First-principles data

## monoclinic chromous fluoride in #14
r²SCAN+U fit to orders, Monte Carlo results
Curie temperature from exchange parameters fitted to energies of magnetic configurations: 32 K

## inverse trirutile Mn<sub>2</sub>TeO<sub>6</sub> in #136
DFT (PBE) results
mean atomic volume: 10.9 Å³ per atom

## LiMn6Ge4Bi2 in P6/mmm
DFT (r2SCAN) results
largest site-resolved magnetic moment: 3.71 Bohr magnetons
saturation magnetization: 0.00 T
magnitude of the spin polarization at the Fermi level: 0.0 %
magnetic energy difference ΔE = E<sub>other</sub> − E<sub>FM</sub> (lowest-energy other order): -9.3 meV per magnetic atom

## K3Nb5O10 in Amm2
DFT (PBEsol) results
mass density: 4.95 g/cm³
N(E<sub>F</sub>): 0.32 per eV per atom

## Ba2InO3F in P4/nmm
r²SCAN+rVV10 results
bulk elastic modulus: 95 GPa

## orthorhombic Li<sub>2</sub>SrH<sub>4</sub> in #65
DFT (r2SCAN) results
mean atomic volume: 12.6 Å³ per atom

## spinel Lu<sub>2</sub>CdSe<sub>4</sub>
r²SCAN+rVV10 results
mean atomic volume: 27.2 Å³ per atom

## monoclinic FeNiSiP in #11
DFT (r2SCAN) results
largest site-resolved magnetic moment: 1.14 Bohr magnetons
saturation magnetization: 0.00 T
magnitude of the spin polarization at the Fermi level: 0.0 %
magnetic energy difference ΔE = E<sub>other</sub> − E<sub>FM</sub> (lowest-energy other order): -26 meV per magnetic atom

## KB3O5 in P212121
r²SCAN+rVV10 results
mean atomic volume: 11.2 Å³ per atom

## cubic Tl<sub>2</sub>TcBr<sub>6</sub> in #225
DFT (r2SCAN) results
largest site-resolved magnetic moment: 2.18 Bohr magnetons
saturation magnetization: 0.00 T
magnetic energy difference ΔE = E<sub>other</sub> − E<sub>FM</sub> (lowest-energy other order): -14 meV per magnetic atom

## trigonal NiTiIrO<sub>6</sub> in #149
r²SCAN+U results
net spin moment: 0.00 μB per atom

## orthorhombic La<sub>4</sub>Ga<sub>9</sub>Ge in #38
DFT (PBEsol) results
mass density: 6.89 g/cm³
N(E<sub>F</sub>): 0.28 per eV per atom

## rhombohedral manganese(IV) oxide in #166
r²SCAN+rVV10 results
remark: the magnetic order is undecided
largest site-resolved magnetic moment: 2.58 Bohr magnetons
saturation magnetization: 0.00 T
magnetic energy difference ΔE = E<sub>other</sub> − E<sub>FM</sub> (lowest-energy other order): 0.0 meV per magnetic atom
measured: MnO2 (rutile, P42/mnm): ordered moment 2.34 μB (for Mn, neutron scattering)

## BiTaO3Te in P21/m
DFT (r2SCAN) results
mean atomic volume: 20.6 Å³ per atom

## orthorhombic ordered DyOI<sub>0.5</sub>Cl<sub>0.5</sub> in #63
DFT (PBE) results
mean atomic volume: 25.9 Å³ per atom

## tetragonal BaLa<sub>2</sub>Se<sub>4</sub> in #122
G₀W₀@r²SCAN (with r²SCAN's spin-orbit coupling added) results
calculated lowest direct G₀W₀ quasiparticle gap including SOC: 3.00 eV
calculated G₀W₀+SOC gap difference E<sub>g</sub>(direct) − E<sub>g</sub>(fundamental): 0.00 eV

## hexagonal YNi<sub>3</sub>Ga<sub>2</sub> in #191
DFT (r2SCAN) results
mass density: 7.63 g/cm³
decomposition energy ΔE<sub>d</sub> (compound minus competing phases): 14 meV per atom
cohesive energy E<sub>c</sub>: 4.51 eV per atom
N(E<sub>F</sub>): 0.47 per eV per atom

## Mn4Ir6P in I4/mmm
DFT (r2SCAN) results
mass density: 15.29 g/cm³
cohesive energy E<sub>c</sub>: 5.78 eV per atom
N(E<sub>F</sub>): 0.493 per eV per atom

## LiLuOF2 in P21/c, gap: HSE06, wavelength: 589, thickness: 500
DFT (r2SCAN) results
calculated Kane parameter E<sub>p</sub> for the transition across the lowest direct bandgap: 0.81 eV

## monoclinic LiNbB<sub>3</sub>H in #8, spin-unpolarized
DFT (r2SCAN) results
mass density: 4.08 g/cm³
cohesive energy E<sub>c</sub>: 5.26 eV per atom
N(E<sub>F</sub>): 0.24 per eV per atom

## orthorhombic Ti<sub>3</sub>Zn<sub>2</sub>B<sub>5</sub> in #63
DFT (PBE) results
formation energy per atom: -0.79 eV per atom

## trigonal AgBiCd<sub>2</sub>Se<sub>4</sub> in #156
DFT (r2SCAN) results
calculated band gap: 0.99 eV

## BiCrCl6 in R3
r²SCAN+rVV10 results
mass density: 3.76 g/cm³
decomposition energy ΔE<sub>d</sub> (compound minus competing phases): 21 meV per atom
cohesive energy E<sub>c</sub>: 3.16 eV per atom

## tetragonal potassium vanadium trifluoride in #140
r²SCAN+U results
largest site-resolved magnetic moment: 2.26 Bohr magnetons
saturation magnetization: 0.00 T
magnetic energy difference ΔE = E<sub>other</sub> − E<sub>FM</sub> (lowest-energy other order): -31 meV per magnetic atom

## cubic anhydrous magnesium chloride in #205
DFT (r2SCAN) results
formation energy per atom: -2.05 eV per atom
measured: MgCl2 (chloromagnesite, R-3m): formation enthalpy -153.28 kcal/mol

## Ca3B2N4 in C2/m
DFT (r2SCAN) results
formation energy per atom: -1.27 eV per atom
measured: Ca3B2N4 (phase not stated): formation enthalpy -1062.1 kJ/mol (298 K, oxide melt solution calorimetry)

## LaNi2BiAs in P4/nmm
DFT (r2SCAN) results
mean atomic volume: 19.6 Å³ per atom

## Rb2MnCrF6 in P4/mmm
r²SCAN+U results
mass density: 4.29 g/cm³
decomposition energy ΔE<sub>d</sub> (compound minus competing phases): 36 meV per atom

## orthorhombic Na<sub>2</sub>Li<sub>2</sub>SnO<sub>4</sub> in #63
DFT (r2SCAN) results
net spin moment: 0.00 μB per atom

## monoclinic BaGeBr<sub>4</sub> in #4
r²SCAN+rVV10 results
mean atomic volume: 32.2 Å³ per atom

## cubic NaMgPdH<sub>6</sub> in #216
DFT (r2SCAN) results
formation energy per atom: -0.12 eV per atom

## tetragonal Rb<sub>2</sub>GeTe<sub>5</sub> in #140
hybrid DFT (HSE06) results
Heyd–Scuseria–Ernzerhof (HSE06) bulk modulus B: 15 GPa
HSE06 shear modulus G: 9 GPa
HSE06 Young's modulus: 22 GPa